{"compound": "KLaNb2O6", "space_group": "P4/mmm", "method": "PBE", "formation energy per atom [eV/atom]": -2.73}
{"compound": "BaAlBO3F2", "space_group": "P-62c", "system": "-0.75% uniaxial strain along [0001]", "method": "PBEsol", "CBM effective mass [mₑ]": 0.45}
{"compound": "aluminum tantalate", "space_group": "Cmmm", "method": "PBEsol", "minimum optical phonon frequency ω_min at the Γ point (imaginary modes negative) [cm⁻¹]": 111.8}
{"compound": "CuY", "space_group": "Pm-3m", "method": "PET-OMAD-S (machine-learned potential)", "bulk modulus B [GPa]": 72, "experiment": "bulk modulus = 70.5 GPa (single crystal, from single-crystal elastic constants)"}